Calculated properties

compound	symmetry	system	functional	remark	result	observed
cubic VLaO₃	Pm3̄m, #221	-	TPSS	not the ground state; doubtful	largest spin moment on one atom 1.653 μB	VLaO3 (phase not stated): ordered moment = 1.3 μB (for V, C-type antiferromagnetic phase, approximate)
monoclinic Mo₃W₂Nb	C2/m, #12	+1.6% biaxial strain parallel to (001)	DFT-PBEsol	-	density of states within about 0.2 eV of the Fermi level 0.488 states/eV per atom	-
monoclinic Ti₃NbO₈	C2/m, #12	-1.2% biaxial strain parallel to (001)	GFN1-xTB (tight binding)	-	volume 9.3 Å³ per atom	-
hexagonal SnGe	P6₃mc, #186	+1.2% uniaxial deformation along [0001]	DFT-PBEsol	-	volume 28.8 Å³ per atom	-
trigonal AlGa₂P₂Sb	P3m1, #156	-	WC	-	volume 23.1 Å³ per atom	-
PtAgRu4	P4/mmm	-	DFT (LDA)	-	net magnetic moment 0.00 μB per atom	-
hexagonal Cu₂TeSe	P6̄m2, #187	-	SevenNet-l3i5 (machine-learned potential)	-	formation energy -0.07 eV per atom	-
rock salt MgSe	-	-	DFT-r2SCAN	-	bulk modulus 66 GPa	bulk modulus = 62.8 GPa (powder, energy-dispersive X-ray diffraction under pressure)
fcc Co	-	(111)-layered antiferromagnetic order	MS2	-	net magnetic moment 0.00 μB per atom	Co (Fm-3m): net moment = 1.75 μB/atom (extrapolated to 0 K, by extrapolation from cubic alloys)
orthorhombic CoY₂SrO₅	Immm, #71	-	DFT-PBEsol	-	lattice constant a 3.624 Å; lattice constant b 5.627 Å; lattice constant c 11.29 Å; density 5.831 g/cm³; mean distance to the nearest neighbour 2.168 Å; shortest distance from O to its first shell of neighbours 1.812 Å	-
tetragonal PdO	P42/mmc	-	DFT-r2SCAN	-	lattice constant a 3.055 Å; lattice constant c 5.372 Å; density 8.106 g/cm³; mean distance to the nearest neighbour 2.034 Å; shortest distance from Pd to another atom 2.034 Å	a = 3.035, c = 5.325 Å (tetragonal), density = 8.2 g/cm³
orthorhombic Ge₂SSe	Pmn2₁, #31	+1.2% biaxial strain parallel to (010)	rev-vdW-DF2	-	lattice constant a 3.833 Å; lattice constant b 10.76 Å; lattice constant c 4.407 Å; density 4.685 g/cm³; mean distance to the nearest neighbour 2.517 Å; shortest distance from Se to its first shell of neighbours 2.592 Å	-
Sc3InN4	C2/m	-	DFT-r2SCAN	-	mean electronic relative permittivity 8.445	-
trigonal Ga₂AsSb	P3m1, #156	-	PET-MAD-S 1.6 (machine-learned potential)	-	formation energy -0.30 eV per atom	-
hexagonal Co₃Ti₃GeSi₂	P6̄2m, #189	under 12 GPa	DFT-PBEsol	-	density of states within about 0.2 eV of the Fermi level 0.702 states/eV per atom	-
cubic Cs₂SiF₆	Fm3̄m, #225	-	DFT-PBEsol	-	lowest optical phonon at the zone centre (negative if imaginary) 61.08 cm⁻¹; mean electronic relative permittivity 2.055; long-wavelength refractive index (mean over directions) 1.433; birefringence (extraordinary less ordinary index) 0.000	refractive index = 1.38 (at 589.3 nm)
trigonal AlIn₂Sb₃	P3m1, #156	-	DFT-PBEsol	-	lattice constant a 4.527 Å; lattice constant c 11.08 Å; density 5.254 g/cm³; mean distance to the nearest neighbour 2.741 Å	-
monoclinic NiZr₃Si₄	Pm, #6	-	PET-OMat-S (machine-learned potential)	-	formation energy -0.63 eV per atom	-
orthorhombic Ti₂YKO₆	Amm2, #38	-	DFT-PBE	-	theoretical smallest direct gap 2.793 eV	-
orthorhombic Cu₂SeBr₂	Pmmm, #47	under 4 GPa	rev-vdW-DF2	doubtful: it relaxed to a cell whose proportions differ from the given one's by over 8%	density of states within about 0.2 eV of the Fermi level 0.800 states/eV per atom	-
Ti4CdSnC2	P-6m2	+1.2% biaxial strain in the (0001) plane	DFT (LDA)	-	volume 14.4 Å³ per atom	-
orthorhombic TiSiO₄	Cmmm, #65	+1.5% biaxial strain parallel to (001)	DFT-r2SCAN	-	theoretical band gap 1.63 eV	-
AlCu	P4/mmm	-	DFT-r2SCAN	-	density of states within about 0.2 eV of the Fermi level 0.274 states/eV per atom; mean Fermi velocity 9.227 10⁵ m/s	-
hexagonal Al₂SeS	P6̄m2, #187	at the lattice parameters of Ga₂SeS	PBE+D3(BJ)	-	lowest optical phonon at the zone centre (negative if imaginary) 30.88 cm⁻¹; mean electronic relative permittivity 6.519	-